compound; symmetry; case; functional; result; measured
ordered Sn0.5Si0.5O2; #141; -; PBE0@PBE; calculated bandgap energy 4.88 eV; -
tetragonal diplatinum silicide; -; -; LDA; calculated bandgap energy 0.00 eV; -
t-zirconium oxide; -; under uniaxial strain of +3% in the [110] direction; HSE06@PBE; calculated bandgap energy 5.77 eV; unstrained ZrO2 (tetragonal, P42/nmc): band gap = 5.8 eV
zincblende cadmium(II) telluride; -; (001) biaxial strain, ε = +1.5%; SCAN; mean atomic volume 34.8 Å3/atom; unstrained CdTe (F-43m): volume = 34.01 Å³/atom (diffraction)